Within r2SCANh, Ca₂PF (Pmmn, orthorhombic) (biaxial ε∥ = +3%, (001) plane) is found to have a computed min. direct gap of 2.186 eV, an E_strained − E_unstrained of 12.51 meV per atom and a ⟨σ∥⟩ (tension positive) of 2.985 GPa.
Within SCAN0, CsInH₄ (F4̄3m, cubic) is found to have a computed min. direct gap of 6.240 eV.
Sr2AlNbO6 (Fm-3m) was studied in HLE16, where its computed min. direct gap equals 3.123 eV.
BaLaF₅ (C2/c, monoclinic) was studied in WC, where its computed min. direct gap equals 6.758 eV.
When unstrained MgO (Fm-3m) is measured, the band gap is 7.8 eV. MgO (Fm3̄m, cubic) (-1% uniaxial strain parallel to [001]) was studied in LAK, where its computed min. direct gap equals 5.991 eV.
Within DFT-HSE06, HgPbSe₂ (P4̄m2, tetragonal) (biaxial ε∥ = +2%, (110) plane) is found to have a computed min. direct gap of 1.281 eV, an E_strained − E_unstrained of 1.880 meV per atom and a ⟨σ∥⟩ (tension positive) of 0.435 GPa.
As measured, unstrained Cu2CdSnSe4 (I-42m) has a band gap of 0.96 eV. stannite-type Cu₂CdSnSe₄ (uniaxial [001] strain of +4.5%, laterally clamped) was studied in HSEsol, where its computed min. direct gap equals 0.584 eV, its E_strained − E_unstrained equals 12.22 meV per atom and its axial stress under uniaxial loading (tensile positive) equals 3.561 GPa.
InHBr (Immm, orthorhombic) was studied in DFT (LDA), where its computed min. direct gap equals 1.533 eV.